Mn5VO12 [C2/m]; r2SCAN+U+rVV10; first-order pressure coefficient of the electronic gap: -3.5 meV/GPa; calculated derivative of the band gap with respect to ln V: 0.15 eV; d(log moment)/d(log volume): 0.10; modulus of hydrostatic compression: 44.2 GPa
N2 O5 Zr4 [I4cm, tetragonal]; DFT-r2SCAN; first-order pressure coefficient of the electronic gap: 3.3 meV/GPa; calculated derivative of the band gap with respect to ln V: -0.76 eV; calculated V(∂Eg^dir/∂V): -0.78 eV; modulus of hydrostatic compression: 228 GPa
gold(I) chloride (AuCl) [I41/amd, tetragonal]; r2SCAN+rVV10; first-order pressure coefficient of the electronic gap: -266 meV/GPa; calculated derivative of the band gap with respect to ln V: 6.03 eV; calculated V(∂Eg^dir/∂V): 6.03 eV; modulus of hydrostatic compression: 22.7 GPa
Ag2In2SeS3 [C2]; r2SCAN+rVV10; first-order pressure coefficient of the electronic gap: 23.9 meV/GPa; calculated derivative of the band gap with respect to ln V: -1.39 eV; calculated V(∂Eg^dir/∂V): -1.39 eV; modulus of hydrostatic compression: 58.2 GPa
calcium zinc chromium nitride Ca2ZnCrN4 [Pmn21, orthorhombic]; DFT-r2SCAN; first-order pressure coefficient of the electronic gap: 8.4 meV/GPa; calculated derivative of the band gap with respect to ln V: -0.99 eV; calculated V(∂Eg^dir/∂V): -1.14 eV; modulus of hydrostatic compression: 119 GPa
C6H11NO2 [P-1, triclinic]; r2SCAN+rVV10; first-order pressure coefficient of the electronic gap: -15.4 meV/GPa; calculated derivative of the band gap with respect to ln V: 0.22 eV; calculated V(∂Eg^dir/∂V): 0.60 eV; modulus of hydrostatic compression: 14.0 GPa
barium bismuth gallium oxide BaBi2Ga2O7 [C2, monoclinic]; DFT-r2SCAN; first-order pressure coefficient of the electronic gap: -85.1 meV/GPa; calculated derivative of the band gap with respect to ln V: 2.93 eV; calculated V(∂Eg^dir/∂V): 2.37 eV; modulus of hydrostatic compression: 34.4 GPa
O3-NaCrO2 [R-3m]; r2SCAN+U; first-order pressure coefficient of the electronic gap: 11.9 meV/GPa; calculated derivative of the band gap with respect to ln V: -1.61 eV; calculated V(∂Eg^dir/∂V): -1.49 eV; d(log moment)/d(log volume): 0.17; modulus of hydrostatic compression: 135 GPa
Cu2MgSiSe2S2 [C2]; DFT-r2SCAN; first-order pressure coefficient of the electronic gap: 70.8 meV/GPa; calculated derivative of the band gap with respect to ln V: -5.19 eV; calculated V(∂Eg^dir/∂V): -5.19 eV; modulus of hydrostatic compression: 73.4 GPa
Mn1 O8 P2 V1 [P21/m, monoclinic]; r2SCAN+U; first-order pressure coefficient of the electronic gap: -63.3 meV/GPa; calculated derivative of the band gap with respect to ln V: 3.18 eV; calculated V(∂Eg^dir/∂V): 3.24 eV; d(log moment)/d(log volume): 0.01; modulus of hydrostatic compression: 50.2 GPa
silver gold fluoride AgAuF5 [P-1, triclinic]; DFT-r2SCAN; first-order pressure coefficient of the electronic gap: -3.2 meV/GPa; calculated derivative of the band gap with respect to ln V: 0.08 eV; calculated V(∂Eg^dir/∂V): -0.35 eV; d(log moment)/d(log volume): 0.11; modulus of hydrostatic compression: 24.2 GPa
Ba2GeO4 [P21/m]; DFT-r2SCAN; first-order pressure coefficient of the electronic gap: 117 meV/GPa; calculated derivative of the band gap with respect to ln V: -5.53 eV; calculated V(∂Eg^dir/∂V): -5.58 eV; modulus of hydrostatic compression: 47.1 GPa
barium aluminum sulfide Ba2AlS4 [P-1, triclinic]; r2SCAN+rVV10; first-order pressure coefficient of the electronic gap: -37.5 meV/GPa; calculated derivative of the band gap with respect to ln V: 1.54 eV; calculated V(∂Eg^dir/∂V): 1.57 eV; modulus of hydrostatic compression: 41.0 GPa
scandium tantalum vanadium oxide ScTaVO6 [P42nm, tetragonal]; r2SCAN+U; first-order pressure coefficient of the electronic gap: -2.4 meV/GPa; calculated derivative of the band gap with respect to ln V: 0.54 eV; calculated V(∂Eg^dir/∂V): 0.58 eV; d(log moment)/d(log volume): 0.51; modulus of hydrostatic compression: 229 GPa
cubic sodium sulfide; DFT-r2SCAN; first-order pressure coefficient of the electronic gap: 114 meV/GPa; calculated derivative of the band gap with respect to ln V: -3.52 eV; calculated V(∂Eg^dir/∂V): -3.52 eV; modulus of hydrostatic compression: 30.9 GPa [experiment: bulk modulus = 49.4 GPa (antifluorite)]
C2 Ni1 O6 Sr1 [R-3, rhombohedral]; r2SCAN+U; first-order pressure coefficient of the electronic gap: 23.7 meV/GPa; calculated derivative of the band gap with respect to ln V: -2.20 eV; calculated V(∂Eg^dir/∂V): -2.26 eV; d(log moment)/d(log volume): 0.00; modulus of hydrostatic compression: 93.2 GPa
C4H12AlF5N10 [Fdd2, orthorhombic]; r2SCAN+rVV10; first-order pressure coefficient of the electronic gap: -26.8 meV/GPa; calculated derivative of the band gap with respect to ln V: 0.93 eV; calculated V(∂Eg^dir/∂V): -0.36 eV; modulus of hydrostatic compression: 34.7 GPa
potassium zinc phosphide K4ZnP2 [R-3m, rhombohedral]; r2SCAN+rVV10; first-order pressure coefficient of the electronic gap: 129 meV/GPa; calculated derivative of the band gap with respect to ln V: -2.51 eV; calculated V(∂Eg^dir/∂V): -2.73 eV; modulus of hydrostatic compression: 19.4 GPa
ferric selenite (Fe2(SeO3)3) [P63/m, hexagonal]; r2SCAN+U; first-order pressure coefficient of the electronic gap: 19.9 meV/GPa; calculated derivative of the band gap with respect to ln V: -0.58 eV; calculated V(∂Eg^dir/∂V): -0.12 eV; d(log moment)/d(log volume): 0.00; modulus of hydrostatic compression: 29.2 GPa
apatite-type barium chlorovanadate; DFT-r2SCAN; first-order pressure coefficient of the electronic gap: 6.9 meV/GPa; calculated derivative of the band gap with respect to ln V: -0.42 eV; calculated V(∂Eg^dir/∂V): -0.67 eV; modulus of hydrostatic compression: 60.3 GPa
potassium chromium osmium oxide KCrOsO6 [P312, trigonal]; DFT-r2SCAN; first-order pressure coefficient of the electronic gap: -11.3 meV/GPa; calculated derivative of the band gap with respect to ln V: 0.46 eV; calculated V(∂Eg^dir/∂V): 0.35 eV; d(log moment)/d(log volume): 0.22; modulus of hydrostatic compression: 40.5 GPa
mercury zinc selenide HgZnSe2 [R3m, rhombohedral]; r2SCAN+rVV10; first-order pressure coefficient of the electronic gap: 33.7 meV/GPa; calculated derivative of the band gap with respect to ln V: -1.97 eV; calculated V(∂Eg^dir/∂V): -1.97 eV; modulus of hydrostatic compression: 58.5 GPa
strontium aluminum carbide SrAl2C2 [P-3m1, trigonal]; DFT-r2SCAN; first-order pressure coefficient of the electronic gap: -0.2 meV/GPa; calculated derivative of the band gap with respect to ln V: 0.02 eV; calculated V(∂Eg^dir/∂V): 0.47 eV; modulus of hydrostatic compression: 122 GPa
AgGaGe2O6 [C2/c]; DFT-r2SCAN; first-order pressure coefficient of the electronic gap: -44.0 meV/GPa; calculated derivative of the band gap with respect to ln V: 2.24 eV; modulus of hydrostatic compression: 50.9 GPa
Co1 O6 Te1 Ti1 [P-31c, trigonal]; r2SCAN+U; first-order pressure coefficient of the electronic gap: -22.4 meV/GPa; calculated derivative of the band gap with respect to ln V: 3.02 eV; calculated V(∂Eg^dir/∂V): 3.65 eV; d(log moment)/d(log volume): 0.02; modulus of hydrostatic compression: 135 GPa
strontium calcium rhodium oxide Sr3CaRhO6 [R-3c, rhombohedral]; DFT-r2SCAN; first-order pressure coefficient of the electronic gap: -9.5 meV/GPa; calculated derivative of the band gap with respect to ln V: 1.06 eV; calculated V(∂Eg^dir/∂V): 0.91 eV; d(log moment)/d(log volume): 0.13; modulus of hydrostatic compression: 112 GPa
C14H13PS [P21, monoclinic]; r2SCAN+rVV10; first-order pressure coefficient of the electronic gap: -67.3 meV/GPa; calculated derivative of the band gap with respect to ln V: 0.69 eV; calculated V(∂Eg^dir/∂V): 0.62 eV; modulus of hydrostatic compression: 10.3 GPa
chromium dinitride (CrN2) [P-6m2, hexagonal]; DFT-r2SCAN; first-order pressure coefficient of the electronic gap: 4.1 meV/GPa; calculated derivative of the band gap with respect to ln V: -1.36 eV; calculated V(∂Eg^dir/∂V): -2.10 eV; modulus of hydrostatic compression: 328 GPa [experiment: CrN2 (P63/mmc): bulk modulus = 286 GPa (in situ high-pressure X-ray diffraction)]
manganese iron fluoride MnFeF4 [P21/c, monoclinic]; r2SCAN+U; first-order pressure coefficient of the electronic gap: 9.4 meV/GPa; calculated derivative of the band gap with respect to ln V: -0.93 eV; calculated V(∂Eg^dir/∂V): -1.17 eV; d(log moment)/d(log volume): 0.06; modulus of hydrostatic compression: 99.1 GPa
YAlCO [P63mc]; DFT-r2SCAN; first-order pressure coefficient of the electronic gap: 0.2 meV/GPa; calculated derivative of the band gap with respect to ln V: -0.04 eV; calculated V(∂Eg^dir/∂V): -0.32 eV; modulus of hydrostatic compression: 163 GPa
copper(II) hexafluorotitanate (CuTiF6) [P-1, triclinic]; DFT-r2SCAN; first-order pressure coefficient of the electronic gap: -26.3 meV/GPa; calculated derivative of the band gap with respect to ln V: 0.50 eV; calculated V(∂Eg^dir/∂V): 0.50 eV; d(log moment)/d(log volume): -0.03; modulus of hydrostatic compression: 18.9 GPa
orthorhombic Li2NiO2; r2SCAN+U; first-order pressure coefficient of the electronic gap: 11.4 meV/GPa; calculated derivative of the band gap with respect to ln V: -1.18 eV; calculated V(∂Eg^dir/∂V): -1.01 eV; modulus of hydrostatic compression: 104 GPa